Sn3Si7 in I-4m2, +3% uniaxial strain along [110] by SevenNet-l3i5 (machine-learned potential) (remark: without LO-TO splitting) -> maximum zone-center phonon frequency (no LO-TO splitting) 419 cm⁻¹
AgAuSnO2 in C2/c by MACE-MPA-0 (machine-learned potential) -> elastic Debye temperature θD 145.0 K
AgTlGeF6 in P312 by r²SCAN+SOC -> calculated electronic band gap 3.4 eV
NaZnSeH in R-3m, (11-20) in-plane biaxial strain of +1.5%, no out-of-plane cell relaxation by PBEsol (remark: without LO-TO splitting) -> maximum zone-center phonon frequency (no LO-TO splitting) 1612 cm⁻¹
RbLiHgTe2 in I-4m2 by PBEsol -> elastic Debye temperature θD 139.3 K
BaHSI in P63mc by WC (remark: doubtful) -> effective mass of electrons 0.75 m₀
CaMgS2 in Cmcm by PBEsol -> ε(0) 21
SrCa2NSb in P4/mmm by PBEsol -> calculated electronic band gap 0.2 eV
TiPtNiZn in I-4m2, uniaxial [100] strain of -0.75% by HSE06 -> calculated electronic band gap 0.0 eV
CdAg2ZrS4 in I-4 by HSE06 -> calculated minimum direct band gap 3.006 eV, mh* (harmonic average over directions) 1.072 m₀
layered perovskite K2SrTa2O7, P = 9 GPa by r²SCAN+SOC -> calculated electronic band gap 2.6 eV; vs observed: K2SrTa2O7 (I4/mmm) at ambient pressure: band gap 3.8 eV (powder, diffuse reflectance)
Rb2MnI4 in I4/mmm by r²SCAN -> maximum local spin moment 4.577 μB
Rb2LaScS4 in P-3m1 by r²SCAN -> mh* (harmonic average over directions) 2.207 m₀
CsCO3 in R-3c by SevenNet-l3i5 (machine-learned potential) (remark: without LO-TO splitting) -> maximum zone-center phonon frequency (no LO-TO splitting) 1412 cm⁻¹
POBr in P4/nmm by r²SCAN+D3(BJ) -> density ρ 4.363 g/cm3, average nearest-neighbor distance 2.301 Å, cell length a 3.436 Å, c 8.181 Å, average distance from the P site to its 4 nearest neighbors 2.009 Å
ordered SrRu2GeAs0.5P0.5 in Amm2, -2% biaxial strain parallel to (100) by PBEsol -> electronic density of states near the Fermi level (within about 0.2 eV) 0.445 states/eV per atom, strain energy 10.15 meV/atom, average in-plane normal stress (+ tensile, − compressive) -4.688 GPa
palladinite (palladous oxide), uniaxial [001] strain of +1% by r²SCAN0 -> V/N 12 Å³/atom; vs observed: unstrained PdO (P42/mmc): volume 12.23 Å³/atom (diffraction)
V3Zn4 in P6/mmm by PBEsol (remark: without LO-TO splitting) -> maximum zone-center phonon frequency (no LO-TO splitting) 279 cm⁻¹
ordered Hf0.5Zr0.5O2 in Pc by vdW-DF3-opt2 -> V/N 11 Å³/atom
TaNbZnNi in P4mm by HSE06 (remark: doubtful: it includes the strain energy of another functional's geometry) -> E_form -0.1 eV/atom
Cs3K2AgSb2 in R-3m by PET-OMAD-S (machine-learned potential) -> G_VRH 8.26 GPa, E_VRH 20.78 GPa, C11 28.66 GPa, C12 9.61 GPa, C13 5.38 GPa, C33 30.75 GPa
YNiInSi2 in I-4m2 by LDA -> electronic density of states near the Fermi level (within about 0.2 eV) 0.428 states/eV per atom
Nb2MoO8 in Cmm2 by PBEsol -> mh* (harmonic average over directions) 2.284 m₀
ZrTiCu in P4/mmm by SevenNet-l3i5 (machine-learned potential) -> lowest zone-centre optic mode frequency (negative when imaginary) 77.64 cm⁻¹